Simulation summary

At the DFT (PBEsol) level, the (101) surface plane of tetragonal CaCu₄Zn₂ [I4/mmm, no. 139] (3.9 Å thick layer) shows a surface energy of 1.45 J m⁻².
At the HSE06+D3(BJ) level, a 2D form of monoclinic HfSbSe₄ [C2/m, no. 12] (number of layers: 1) (remark: doubtful) shows an E_vac − EF of 5.72 eV.
According to HSE06 hybrid DFT, tetragonal UAsS [I4/mmm, no. 139] (remark: doubtful: the cells may be in different spin or electronic states, so their differences needn't come from the stated change) has an electronic density of states near the Fermi level (within about 0.4 eV) of 0.449 states/eV per atom, a spin polarization near the Fermi level of 68.60 % and a largest atomic spin magnetic moment of 2.280 Bohr magnetons. Measurements on UAsS (ZrSiS type, P4/nmm) find an ordered moment of 1.2 μB (for U).
According to MACE-MPA-0 (machine-learned potential), orthorhombic Ti₂NbSi₆ [C222, no. 21] (remark: without LO-TO splitting) has a highest optical phonon frequency at Γ of 397 cm-1.
At the WC level, CsK2Au3C6 [C2/m] (remark: doubtful: it includes the strain energy of another functional's geometry) shows a formation enthalpy of 0.36 eV atom⁻¹.
According to revTPSS, the point defect S_As in tetragonal In₄P₂AsSb [I-42m, no. 121] (1 in every 4 substituted) (remark: doubtful: it includes the strain energy of another functional's geometry) has a ΔE_sub of -0.04 eV.
According to r2SCAN meta-GGA, the point defect Sb_C (site 2 of 3) in monoclinic GaSi₃C₃N [Pm, no. 6] (1 in every 12 substituted) has a lattice parameter a of 5.213 angstrom, a unit-cell parameter b of 3.169 angstrom, a c lattice constant of 5.458 angstrom, a mean dopant–neighbour distance over the 4 closest atoms of 2.364 angstrom and a relative change in mean atomic volume of 7.155 %.
According to r2SCAN meta-GGA, the point defect Nᵢ[0] in rhombohedral Ti₅Si [R32, no. 155] (Ti-rich limit, 24-atom supercell) has a defect formation enthalpy ΔHf of -2.41 eV.
According to r2SCAN+SOC, the (11-20) surface plane of trigonal HgSbAs [P3m1, no. 156] (15.8 Å thick layer) has an electronic density of states near the Fermi level (within about 0.2 eV) of 0.127 states/eV per atom.
At the HSE06 hybrid DFT level, HfW2TiO8 [Immm] (remark: doubtful: it includes the strain energy of another functional's geometry) shows a formation enthalpy of -2.59 eV atom⁻¹.
According to DD-RSH-CAM, S substituting for O (site 1 of 2) in Mg3WO6 [R-3] (4.17% S) has a calculated largest Eg near the Fermi energy of 4.938 eV and a calculated HOMO-LUMO gap of 4.938 eV.
According to HSE06 hybrid DFT, cubic TiV₂Ru [F-43m, no. 216] (remark: doubtful: it includes the strain energy of another functional's geometry) has a formation enthalpy of -0.34 eV atom⁻¹.
According to vdW-DF3-opt2, the point defect B_Ni[0] (12-fold site) in trigonal Ni₆BSi₂ [P31m, no. 157] (supercell size: 27 atoms) has an electronic density of states near the Fermi level (within about 0.4 eV) of 0.318 states/eV per atom.
At the rev-vdW-DF2 level, a 2D form of rhombohedral GeBiGaTe₄ [R3m, no. 160] (number of layers: 1) shows an average nearest-neighbour interatomic distance of 2.926 angstrom, a z_max − z_min of the atomic positions of 10.66 angstrom and a lattice parameter a of 4.201 angstrom.
At the PET-OMat-S (machine-learned potential) level, monoclinic ZrW₂O₈ (zirconium tungstate) [C2/m, no. 12] shows an elastic Debye temperature θD of 276.0 K. As measured, ZrW2O8 (P213) has a Debye temperature of 311 K (calorimetric, low-temperature heat capacity).
At the MACE-MPA-0 (machine-learned potential) level, Ti3MoC4 [R-3m] shows a shear modulus (VRH average) of 200.1 GPa, an E_VRH of 489.6 GPa, a C11 of 557.8 GPa, a C12 of 162.1 GPa, a C13 of 179.5 GPa and a C33 of 499.7 GPa.
At the PET-OMat-S (machine-learned potential) level, the point defect Mo_Cd in chalcopyrite cadmium tin diarsenide (1 in every 8 substituted) shows a ΔE_sub of 2.01 eV.
At the HSE06 hybrid DFT level, the (11-20) surface plane of rhombohedral Ga₅NP₃As [R3m, no. 160] (7.5 Å thick layer) shows a calculated smallest direct gap of 1.937 eV.
At the MACE-MPA-0+D3(BJ) (machine-learned potential) level, Au4In4Te3Se5 [P1] shows a formation enthalpy of -0.26 eV atom⁻¹.
According to MACE-MPA-0 (machine-learned potential), rhombohedral Ti₃V₃Pt₂ [R32, no. 155] has a V/N of 15.0 A^3/atom.
At the PBEsol+DMFT level, orthorhombic HfVSi [Fmmm, no. 69] shows a maximum dynamically screened moment of a d shell in the paramagnetic state of 0.198 Bohr magnetons, a max. instantaneous d moment of 1.844 Bohr magnetons and a quasiparticle mass renormalisation of 1.188.
At the DFT (PBEsol) level, a (110)-cut slab of HfZrCSi (about 12 Å thick, orientation given in the ordered crystal's axes, with germanium in place of the outermost silicon) shows an electronic density of states near the Fermi level (within about 0.2 eV) of 0.225 states/eV per atom.
At the HSE06 hybrid DFT level, N substituting for O (6-fold site) in Ba2SrRuO6 [I4/m] (1 in 24) (remark: not the ground state) shows an electronic density of states near the Fermi level (within about 0.4 eV) of 0.020 states/eV per atom, a net μ_spin per cell of 7 Bohr magnetons and a largest atomic spin magnetic moment of 1.183 Bohr magnetons.
According to GW (G0W0 from PBE), MgCd2HgSe4 [I-42m] has a calculated band-gap energy of 1.49 eV.
At the PET-OMAD-S (machine-learned potential) level, the point defect Al_As in tetragonal BaTaRuAs₂ [I-4m2, no. 119] (1 in every 10 substituted) shows a ΔE_sub of 1.82 eV.
At the HSE06 hybrid DFT level, Cs2AgAuCl2Br4 [I4/mmm] shows a calculated band-gap energy of 1.57 eV.
According to DFT-LDA, the point defect Cᵢ[0] in trigonal Hf₄Cr₂CN₅ [P-3m1, no. 164] (48-atom supercell, referenced to the pure elements) (remark: doubtful: it includes the strain energy of another functional's geometry) has a defect formation enthalpy ΔHf of 1.90 eV.
According to HSE06 hybrid DFT, monoclinic CsAlTe₂ [C2/c, no. 15] has a V/N of 42.9 A^3/atom.
According to r2SCAN meta-GGA, S substituting for O (site 3 of 4) in Ba2WO5 [Pnma] (1 in 20) has a calculated largest Eg near the Fermi energy of 2.380 eV and a calculated HOMO-LUMO gap of 2.380 eV. Experimentally, undoped Ba2WO5 (Pnma) has a band gap of 3.9 eV (powder, UV-vis diffuse reflectance).
At the vdW-DF-cx level, monoclinic Zr₈N₂O₃ [C2/m, no. 12] shows an electronic density of states near the Fermi level (within about 0.4 eV) of 0.462 states/eV per atom.
At the HSE06 hybrid DFT level, a neutral Rh-on-Ga antisite (5-fold site) in LaRhGa3 [I4mm] (25-atom cell) shows an electronic density of states near the Fermi level (within about 0.4 eV) of 0.462 states/eV per atom.
According to DFT (PBEsol), Lu8O8H3F5 [R3m] has a V/N of 12.1 A^3/atom.